Formula  Space group  Case  expt.  Theory  Remark  Result
orthorhombic Co2PdPt  Cmmm, no. 65  -  -  EAM (force field)  -  shear modulus (Hill average) 66.37 GPa; Young's modulus (Hill average) 181.2 GPa; Poisson's ratio (Hill average) 0.365; longitudinal speed of sound in a polycrystal 4.815 km/s; transverse speed of sound in a polycrystal 2.222 km/s; elastic Debye temperature 317.3 K
S2Se4Sn3  -  2D form, in-plane uniaxial ε = -2%, ⊥ shortest lattice translation  -  DFT-r2SCAN  -  transverse strain in the plane 0.482 %
cubic AlN4Y3  Pm-3m, no. 221  -  -  SevenNet-l3i5 (machine-learned potential)  -  volume 13.8 Å³ per atom
Cs2Se  P63/mmc  at 1 GPa  -  DFT-r2SCAN  -  volume 39.7 Å³ per atom
tetragonal AlCdS4Sb  I-4, no. 82  at 1.5 GPa  -  DFT-PBEsol  -  calculated band gap 0.44 eV
monoclinic ordered Ge1.5Si1.5N4  Pm, no. 6  under uniaxial strain of -1% in the [001] direction  -  HSE06@PBE  -  calculated band gap 4.67 eV
In2PAs  P-4m2  +3% uniaxial strain along [001]  -  PET-OMAD-S (machine-learned potential)  without LO-TO splitting  highest zone-center phonon frequency 293 cm⁻¹
monoclinic Al6AsP5  Cm, no. 8  -  -  DFT-r2SCAN  -  volume 20.9 Å³ per atom
rhombohedral AgAl2Cu2  R-3m, no. 166  -  -  DFT-PBEsol  -  density 6.816 g/cm³; mean distance to the nearest neighbour 2.587 Å; lattice constant a 2.782 Å; mean distance from the Cu site to its 12 nearest neighbours 2.660 Å
cubic Li3Pb  Fm-3m, no. 225  -  -  PET-MAD-S 1.6 (machine-learned potential)  -  bulk modulus 27 GPa
orthorhombic La2Mn2O7  Cmc21, no. 36  -  -  PBE+U  -  lattice constant a 3.906 Å; lattice constant b 25.40 Å; lattice constant c 5.469 Å
MoW3  Fm-3m  -1% biaxial strain in the (001) plane  -  PET-MAD-S 1.6 (machine-learned potential)  -  energy relative to the unstrained cell 4.556 meV/atom; mean in-plane stress, positive in tension -4.570 GPa
orthorhombic Si2Zr  Fddd, no. 70  -  Si2Zr (Cmcm): volume = 16.71 Å³/atom (diffraction)  PET-OMat-S (machine-learned potential)  -  volume 16.7 Å³ per atom
rhombohedral MnO  R-3m, no. 166  under uniaxial strain of -1% in the [11-20] direction  unstrained MnO (Fm-3m): volume = 10.97 Å³/atom (diffraction)  rigid-ion Morse (force field)  -  volume 10.9 Å³ per atom
RuCo  P3m1  +0.8% uniaxial strain along [0001]  -  DFT-PBEsol  -  net magnetic moment 0.59 μB per atom
trigonal Be3CdS2Se2  P3m1, no. 156  -  -  DFT-PBE  -  formation energy -0.77 eV per atom
elpasolite AlF6K2Na  -  +2% (111) biaxial strain  -  WC  doubtful  hole mass (harmonic mean over directions) 3.866 m_e
monoclinic ordered Cd0.25Zn0.75O  Cm, no. 8  under uniaxial strain of -1% in the [100] direction  -  DFT-PBE  -  volume 13.4 Å³ per atom
CaMgZn4As4  P2/m  +2.25% shear strain between [100] and [010]  -  PET-MAD-S 1.6+D3(BJ) (machine-learned potential)  without LO-TO splitting  highest zone-center phonon frequency 236 cm⁻¹
GaSbSe2Te  -  sheet  -  DFT (LDA)  without LO-TO splitting  highest zone-center phonon frequency 221 cm⁻¹
ScB2N3  Fmm2  on the lattice of AlB2N3  -  r2SCAN+rVV10  -  density of states within about 0.2 eV of the Fermi level 0.142 states/eV per atom
ScAlN2  P3m1  -3% biaxial strain in the (0001) plane  -  DFT-PBE  -  lattice constant a 3.240 Å; lattice constant c 5.365 Å; density 3.402 g/cm³; mean distance to the nearest neighbour 1.940 Å; shortest distance from Al to its first shell of neighbours 1.895 Å; longest distance from Al to its first shell of neighbours 1.954 Å
MoSnTe4  P3m1  -  -  r2SCAN+rVV10  -  volume 29.2 Å³ per atom
hexagonal ordered Co2Ge0.5Sn0.5  P-6m2, no. 187  -  -  DFT-PBE  -  density of states within about 0.2 eV of the Fermi level 1.299 states/eV per atom; spin polarisation near the Fermi level -44.67 %; largest spin moment on one atom 0.756 μB